DFT results

Q: What does PET-OMat-S (machine-learned potential) give for PdInSn2 (space group #164) (remark: without LO-TO splitting)?
A: The maximum zone-center phonon frequency (no LO-TO splitting) is 176 cm^-1.

Q: What does revPBE+D3 give for Mg3Cd4HgSe8 (space group Pm) (remark: without LO-TO splitting)?
A: The maximum zone-center phonon frequency (no LO-TO splitting) is 317 cm^-1.

Q: What does DFT (PBEsol) give for NbP (space group P-6m2) (+1.5% biaxial strain in the (0001) plane) (remark: without LO-TO splitting)?
A: The maximum zone-center phonon frequency (no LO-TO splitting) is 367 cm^-1.
Experiment gives unstrained NbP (non-centrosymmetric body-centred tetragonal (NbAs type), I41md) a highest zone-centre phonon of 389.2 cm⁻¹ (single crystal, 300 K, polarized micro-Raman).

Task: estimate the DFT (PBEsol) result for SiO2 (space group Fd-3m) (+2.4% uniaxial strain along [111]) (remark: without LO-TO splitting).
Answer: maximum zone-center phonon frequency (no LO-TO splitting) 1178 cm^-1
When unstrained SiO2 (rutile (stishovite), P42/mnm) is measured, the highest zone-centre phonon is 967 cm⁻¹ (Raman scattering).

Task: estimate the SevenNet-l3i5 (machine-learned potential) result for ordered In0.5Ga0.5S (space group #23) (remark: without LO-TO splitting).
Answer: maximum zone-center phonon frequency (no LO-TO splitting) 338 cm^-1

Q: What does DFT (PBE) give for PbHgS2 (space group #140) (remark: without LO-TO splitting)?
A: The maximum zone-center phonon frequency (no LO-TO splitting) is 254 cm^-1.

Task: estimate the DFT (PBEsol) result for Cs5RbI6 (space group P-3m1) (remark: without LO-TO splitting).
Answer: maximum zone-center phonon frequency (no LO-TO splitting) 87 cm^-1

Task: estimate the GFN1-xTB (tight binding) result for ordered Si0.5Ge0.5 (space group #156) (+0.8% biaxial strain in the (0001) plane) (remark: without LO-TO splitting).
Answer: maximum zone-center phonon frequency (no LO-TO splitting) 423 cm^-1
Experimentally, Si0.5Ge0.5 (diamond-type random alloy, Fd-3m) has a highest zone-centre phonon of 490 cm⁻¹ (film, 300 K, Raman scattering).

Task: estimate the DFT (PBEsol) result for hexagonal InGaO3 (space group P63/mmc) (-1.5% uniaxial strain along [0001]) (remark: without LO-TO splitting).
Answer: maximum zone-center phonon frequency (no LO-TO splitting) 667 cm^-1

Q: What does DFT (PBEsol) give for CaLuScTe2Se2 (space group #10) (remark: without LO-TO splitting)?
A: The maximum zone-center phonon frequency (no LO-TO splitting) is 243 cm^-1.

Q: What does DFT (PBEsol) give for VTiSi2 (space group #65) (remark: without LO-TO splitting)?
A: The maximum zone-center phonon frequency (no LO-TO splitting) is 394 cm^-1.

Task: estimate the DFT (PBE) result for ordered W0.5Mo0.5N (space group #164) (remark: without LO-TO splitting).
Answer: maximum zone-center phonon frequency (no LO-TO splitting) 602 cm^-1

Task: estimate the MACE-MPA-0 (machine-learned potential) result for SrO2 (space group I4/mmm) (remark: without LO-TO splitting).
Answer: maximum zone-center phonon frequency (no LO-TO splitting) 876 cm^-1
Experimentally, SrO2 (I4/mmm) has a highest zone-centre phonon of 865 cm⁻¹ (powder, Raman).

Q: What does DFT (PBEsol) give for TiTaSi2 (space group #187) (remark: without LO-TO splitting)?
A: The maximum zone-center phonon frequency (no LO-TO splitting) is 416 cm^-1.

Q: What does DFT-LDA give for CsMgF3 (space group Pm-3m) (remark: without LO-TO splitting)?
A: The maximum zone-center phonon frequency (no LO-TO splitting) is 343 cm^-1.

Q: What does SevenNet-l3i5 (machine-learned potential) give for ScAlTe2H2 (space group #25) (remark: without LO-TO splitting)?
A: The maximum zone-center phonon frequency (no LO-TO splitting) is 1839 cm^-1.

Q: What does DFT (PBEsol) give for c-HfO2 (remark: without LO-TO splitting)?
A: The maximum zone-center phonon frequency (no LO-TO splitting) is 590 cm^-1.
In the lab, HfO2 (P21/c) shows a highest zone-centre phonon of 773 cm⁻¹ (Raman scattering).

Q: What does MACE-MPA-0 (machine-learned potential) give for ReO3-type WO3 (-1.2% uniaxial strain along [111]) (remark: without LO-TO splitting)?
A: The maximum zone-center phonon frequency (no LO-TO splitting) is 587 cm^-1.

Task: estimate the DFT (PBEsol) result for GaAl2 (space group #164) (-2.4% biaxial strain in the (0001) plane) (remark: doubtful: the k-mesh, or the interpolation on it, may be too coarse; without LO-TO splitting).
Answer: maximum zone-center phonon frequency (no LO-TO splitting) 247 cm^-1

Task: estimate the GFN1-xTB (tight binding) result for a two-dimensional crystal of MoSSe (+2.4% uniaxial strain along a shortest lattice vector) (remark: without LO-TO splitting).
Answer: maximum zone-center phonon frequency (no LO-TO splitting) 372 cm^-1

Q: What does DFT (PBEsol) give for AgNaBr2 (space group #166) (remark: without LO-TO splitting)?
A: The maximum zone-center phonon frequency (no LO-TO splitting) is 160 cm^-1.

Task: estimate the DFT (PBE) result for ordered Ge0.75Si0.25O2 (space group #5) (-1.6% biaxial strain in the (010) plane) (remark: without LO-TO splitting).
Answer: maximum zone-center phonon frequency (no LO-TO splitting) 1024 cm^-1

Q: What does r2SCAN meta-GGA give for CdZn3S3Se (space group #8) (+1.6% biaxial strain in the (001) plane) (remark: without LO-TO splitting)?
A: The maximum zone-center phonon frequency (no LO-TO splitting) is 317 cm^-1.

Q: What does r2SCAN meta-GGA give for alpha-BiB3O6 (space group C2) (-2.4% uniaxial strain along [001]) (remark: without LO-TO splitting)?
A: The maximum zone-center phonon frequency (no LO-TO splitting) is 1481 cm^-1.
When unstrained BiB3O6 (C2) is measured, the highest zone-centre phonon is 1484 cm⁻¹ (single crystal, 300 K, polarized infrared reflectivity).